Simulation summary

When unstrained GeZrO4 (I41/a) is measured, the volume is 10.41 Å³/atom (diffraction). Calculations on GeZrO4 (Cmmm) (+2% uniaxial strain along [010]) with PBEsol yield a volume of 11.3 Å³/atom.